First-principles data

Task: estimate the vdW-DF-cx result for cubic perovskite CsCaCl3 [Pm-3m].
Answer: lattice constant a 5.368 Å
Experimentally, it has a = 5.396 Å (perovskite).

Q: What does GGA-PBE give for BaGd2CuO5 [Pnma]?
A: The energy of formation is -2.6 eV per atom.

Task: estimate the MS2 result for hcp elemental magnesium (remark: without LO-TO splitting).
Answer: top optical phonon 238 cm⁻¹
In the lab, Mg (P63/mmc) shows a highest zone-centre phonon of 7.23 THz (hcp, 290 K, Γ3+ mode, from force-constant fit to measured phonon data).

Q: What does QSGW give for CaMg2Bi2 [P-3m1] (on the r2SCAN+rVV10 structure)?
A: The calculated band gap is 1.6 eV.

Task: estimate the PBE+D3 result for double perovskite Ba$_2$EuSbO$_6$.
Answer: volume 16 Å³ per atom
In experiments on Ba2EuSbO6 (Fm-3m), the volume is 15.29 Å³/atom (diffraction).

Q: What does revPBE+D3 give for t-sodium tetrathioantimonate?
A: The lattice constant a is 6.985 Å and the lattice constant c is 7.042 Å.
As measured, it has a = 7.163, c = 7.295 Å (tetragonal, synchrotron powder XRD).

Task: estimate the rev-vdW-DF2 result for CsCl-type zirconium cobalt.
Answer: lattice constant a 3.163 Å
When ZrCo (Pm-3m) is measured, a = 3.194 Å (diffraction).

Task: estimate the revTPSS result for Ba2CuTeO6 [C2/m].
Answer: energy of formation -1.8 eV per atom

Q: What does rVV10 give for iodine(I) chloride [P2$_1$/c, monoclinic]?
A: The energy of formation is -0.3 eV per atom.
In experiments on ICl (P21/c), the formation enthalpy is -8 kcal/mol, or -0.173 eV/atom (298 K).

Task: estimate the RPBE result for Cu$_3$Mg(OH)$_6$Cl$_2$ [P$\bar{3}$m1, trigonal].
Answer: longitudinal speed of sound 4.48 km/s, transverse speed of sound 2.55 km/s and Debye temperature 360 K

Q: What does MS2 give for Th$_2$Se$_5$ [Pbcn, orthorhombic]?
A: The energy of formation is -1.6 eV per atom.

Q: What does r²SCAN give for B2 nickel monoaluminide [Pm$\bar{3}$m, cubic]?
A: The cohesive energy is 4.79 eV per atom.

Task: estimate the OFR2 result for rock-salt TiN [Fm-3m] (remark: the same as without the splitting, since it is a metal in OFR2).
Answer: highest phonon at Γ with LO-TO splitting 532 cm⁻¹

Q: What does optB86b-vdW give for Zr$_5$Pb$_3$ [P6$_3$/mcm, hexagonal]?
A: The volume is 23 Å³ per atom.
Measurements on it find a volume of 23.04 Å³/atom (diffraction).

Q: What does B3LYP give for KLuW2O8 [C2/c]?
A: The calculated band gap is 5.3 eV.

Q: What does r²SCAN give for cubic perovskite potassium metaniobate?
A: The bulk modulus is 195 GPa.
As measured, KNbO3 (orthorhombic, Amm2) has a bulk modulus of 143 GPa (300 K, isothermal, Murnaghan fit to 12 GPa, high-pressure X-ray diffraction).

Q: What does r2SCANh give for half-Heusler MnNiSb [F$\bar{4}$3m, cubic]?
A: The Debye temperature is 345 K.
In experiments on it, the Debye temperature is 312 K (bulk, from wave vector dependent scattering, inelastic neutron scattering).

Task: estimate the BLYP result for Ti3SiC2 [P63/mmc].
Answer: lattice constant a 3.118 Å and lattice constant c 17.864 Å
Experiment gives Ti3SiC2 (P63/mmc) a = 3.065, c = 17.67 Å (powder, XRD).

Task: estimate the rev-vdW-DF2 result for rock-salt europium monotelluride.
Answer: energy of formation -1.7 eV per atom
In experiments on EuTe (Fm-3m), the formation enthalpy is -389.9 kJ/mol (rock-salt, 298 K).

Task: estimate the optB86b-vdW result for A7 elemental antimony.
Answer: longitudinal speed of sound 3.42 km/s, transverse speed of sound 2.05 km/s and Debye temperature 204 K
In experiments on Sb (R-3m), the longitudinal speed of sound is 3140 m/s (α-As type), the transverse speed of sound is 1800 m/s (α-As type) and the Debye temperature is 211 K (low-temperature value).

Task: estimate the PBE+D3 result for Ba$_4$Ru$_3$O$_{10}$ [Cmce, orthorhombic].
Answer: spin moment of Ru 0.78 μB
When it is measured, the ordered moment is 1 μB (for Ru, roughly, the largest, on the Ru at the trimers' ends).

Q: What does optB88-vdW give for Heusler Pd$_2$TiIn?
A: The net moment is 0.0 μB per atom.

Q: What does RPA give for monoclinic germanium monophosphide [C2/m, monoclinic] (on the r2SCAN+rVV10 structure)?
A: The energy of formation is 0.0 eV per atom.
Experiment gives it a formation enthalpy of -21 kJ/mol (298.15 K).

Task: estimate the BLYP result for MgNb2O6 [Pbcn] (remark: of the electrons alone, at long wavelengths).
Answer: refractive index 2.19 and birefringence 0.219